TiTa2V3 [No. 166]; DFT (PBE); heat of formation -0.01 eV per atom
ZnReF6 [No. 148]; r2SCAN meta-GGA; volume 13.0 Å3/atom
LiYTe2 [No. 141]; HSE06 hybrid DFT; calculated energy band gap 1.55 eV
defect stannite ZnIn2Se4 [I-42m]; a fit to the RPA's screening (on r²SCAN's bands); screening parameter μ 1.19 Å⁻¹
Re4CoIr [No. 38]; r2SCAN meta-GGA; heat of formation -0.09 eV per atom
potassium vanadium trifluoride [No. 20]; r²SCAN+rVV10; calculated direct band gap 2.44 eV
Sc3Cu4Si4 [No. 71]; r2SCAN meta-GGA; heat of formation -0.65 eV per atom
CrBO3 [R-3c]; DFT (PBEsol); bandwidth W of the frontier d states 1.11 eV; t_max (frontier d bands) 0.164 eV; energy spread of the frontier d-orbital levels 0.12 eV
Fe(OH)Cl [P-3m1]; r²SCAN+rVV10; net magnetization 0.00 μB/atom
CaLaNiN2 [No. 63]; r2SCAN meta-GGA; bulk modulus B 96 GPa
NdGa [No. 63]; DFT (PBE); crystal density 6.70 g/cc; E_hull (compound itself excluded from the hull) -30 meV per atom; DOS at the Fermi level 0.99 per eV per atom
KPt3PbS2 [No. 166]; r²SCAN+rVV10; net magnetization 0.00 μB/atom
Y2U2S3 [No. 166]; HSE06 hybrid DFT; crystal density 9.03 g/cc
sodium hydroxide [No. 198]; DFT (PBE); volume 12.6 Å3/atom [experiment: NaOH (P21/m): volume 10.98 Å³/atom (diffraction)]
stibine [No. 198]; r²SCAN+D4; lattice energy U_L 25.6 kJ/mol
H26Si14C5O25 [No. 1]; r²SCAN+rVV10; volume 16.0 Å3/atom
NaNi2Te3 [No. 166]; r2SCAN meta-GGA; crystal density 5.70 g/cc; E_hull (compound itself excluded from the hull) 93 meV per atom; cohesive energy 3.22 eV per atom; DOS at the Fermi level 0.08 per eV per atom
lanthanum manganite [No. 14]; r²SCAN+U; calculated energy band gap 0.10 eV [experiment: LaMnO3 (perovskite, Pnma): band gap 1.1 eV]
CuHgAlI6 [No. 5]; r²SCAN+rVV10; crystal density 4.65 g/cc; E_hull (compound itself excluded from the hull) 28 meV per atom; cohesive energy 2.39 eV per atom
thallium tetrathiophosphate [No. 173]; HSE06 hybrid DFT; calculated direct band gap 2.92 eV [experiment: Tl3PS4 (Pnma): band gap 2.2 eV (from P K emission and absorption edges, error 0.3 eV, X-ray emission and absorption)]
LiTi2Al [Fm-3m]; r2SCAN meta-GGA; crystal density 3.30 g/cc; E_hull (compound itself excluded from the hull) 197 meV per atom; cohesive energy 3.69 eV per atom; DOS at the Fermi level 0.38 per eV per atom
RuSF3 [Cc]; r2SCAN meta-GGA; volume 14.8 Å3/atom
LiPt7 [Fm-3m]; r2SCAN meta-GGA; volume 14.8 Å3/atom [experiment: volume 14.41 Å³/atom (diffraction)]
ordered In0.5Al0.5P [No. 26]; HSE06 hybrid DFT; calculated direct band gap 2.41 eV [experiment: In0.5Al0.5P (zincblende random alloy, F-43m): smallest direct gap 2.6 eV (film, low-temperature optical absorption)]